- Ba2Pd3Ag8Cd6 (R-3m): r2SCAN meta-GGA shear modulus G 23 GPa, Young's modulus (Y) 61 GPa
- GaAl3O6 (P-1): HSE06 hybrid DFT theoretical electronic band gap 5.8 eV [experimental value: GaAl3O6 (alloy, R-3c): band gap = 7.88 eV (film, XPS energy-loss onset)]
- Co2CuAl (I4/mmm): r2SCAN meta-GGA volume per atom 12 Å3/atom
- ZnIn4Al2SiP8 (P2), (021) surface, another cut: r2SCAN+rVV10 (remark: may be polar) surface energy σ 1.0 J m-2
- AgInZrS4 (P4122), (110) surface, slab: large: the study of adsorption in HSE06 (starting from r2SCAN+rVV10's structures) E_ads of CO (HSE06) -0.51 eV
- Ba5Bi2Te2 (Cmcm): r2SCAN+rVV10 formation energy from the elements -1.5 eV per atom
- ScHfRe3Al (P63mc), (0001) surface: r2SCAN meta-GGA surface energy σ 2.4 J m-2
- TmHfN2 (100) (I4_1/amd): r2SCAN meta-GGA surface energy σ 1.5 J m-2
- iron monoaluminide (Imma): r2SCAN meta-GGA volume per atom 13 Å3/atom [experimental value: FeAl (Pm-3m): volume = 12.32 Å³/atom (diffraction)]
- CoReN2 (P-6m2): r2SCAN meta-GGA crystallographic density D_x 10.57 g/cm³, decomposition energy ΔE_d (compound minus competing phases) 9 meV per atom, cohesive energy 5.49 eV per atom, electronic density of states at the Fermi level N(E_F) 0.31 per eV per atom
- CdSnSe2 (Pnma): r2SCAN meta-GGA crystallographic density D_x 5.63 g/cm³, decomposition energy ΔE_d (compound minus competing phases) 38 meV per atom, cohesive energy 2.92 eV per atom
- Ca6PtGa2 (P-62m): r2SCAN meta-GGA formation energy from the elements -0.5 eV per atom
- Zr2Nb3Si4 (P21/c): r2SCAN meta-GGA crystallographic density D_x 6.34 g/cm³, decomposition energy ΔE_d (compound minus competing phases) -87 meV per atom, cohesive energy 6.41 eV per atom, electronic density of states at the Fermi level N(E_F) 0.32 per eV per atom
- Sc3InN4 (Pm-3m): r2SCAN meta-GGA shear modulus G 144 GPa, Young's modulus (Y) 351 GPa
- Ni12Zn9Sn2Ge (Pmm2): r2SCAN meta-GGA crystallographic density D_x 9.05 g/cm³, decomposition energy ΔE_d (compound minus competing phases) 38 meV per atom, cohesive energy 3.52 eV per atom, electronic density of states at the Fermi level N(E_F) 0.47 per eV per atom
- hcp elemental magnesium: r2SCAN+rVV10 formation energy from the elements 0.0 eV per atom
- Ni4Ta2O9 (P-3c1): HSE06 hybrid DFT magnetic moment 0.0 μ_B/atom
- RbSrBiF6 (Cm): r2SCAN+U formation energy from the elements -3.2 eV per atom
- Zr4MoGe3 (I4/mcm): r2SCAN meta-GGA crystallographic density D_x 7.63 g/cm³, decomposition energy ΔE_d (compound minus competing phases) 49 meV per atom, cohesive energy 5.76 eV per atom, electronic density of states at the Fermi level N(E_F) 0.40 per eV per atom
- La2Rh2In (P4/mbm): r2SCAN meta-GGA shear modulus G 26 GPa, Young's modulus (Y) 71 GPa
- LaOF (Pnma): r2SCAN meta-GGA formation energy from the elements -4.1 eV per atom [experimental value: LaOF (R-3m): formation enthalpy = -1211 kJ/mol (powder, 298 K, oxide melt drop solution calorimetry)]
- CuFeMo2O8 (C2/c): HSE06 hybrid DFT theoretical electronic band gap 1.5 eV
- FeIrSi (013) (Pnma): r2SCAN meta-GGA work function φ 4.8 eV
- Mg2HfTiN4 (111) (P2/m), slab: large: the study of adsorption in HSE06+D4 (starting from r2SCAN+rVV10's structures) energy of adsorption of CO from the D4-corrected HSE06 hybrid functional -0.94 eV